Computed values

r2SCAN run on Al2Mg2LiPTe4 in P21, No. 4 finished: bulk modulus = 42 GPa
r2SCAN run on MgHfN2 in I41/amd finished: density = 8.59 g/cm³, cohesive energy = 6.09 eV/atom
PBEsol run on Hf4TaN4H in I4/m finished: energy of formation = -1.52 eV per atom
r2SCAN+U run on Sr3Fe2O5F2 in I4/mmm finished: net moment = 0.00 μB per atom
RPBE run on Ba2Pd3PtTl2In2 in Pm, (100) surface (remark: on the first side of (100), C next to Pt, O to Ba) finished: barrier to splitting gaseous CO2 in RPBE = 0.040 eV, barrier to splitting adsorbed CO2 in RPBE = 0.77 eV, transition-state energy for splitting CO2 in RPBE = 0.04 eV
r2SCAN+rVV10 run on Ca3SbO in Pm-3m, No. 221 finished: net moment = 0.00 μB per atom
r2SCAN+D4 run on CuYI4 (0 0 1) surface in C2/m, No. 12 finished: ionization potential = 5.88 eV
r2SCAN run on δ′-strontium metasilicate in P21/c, No. 14 finished: bulk modulus = 86 GPa [expt.: SrSiO3 (Pm-3m): bulk modulus 211 GPa (diamond-anvil cell P-V data)]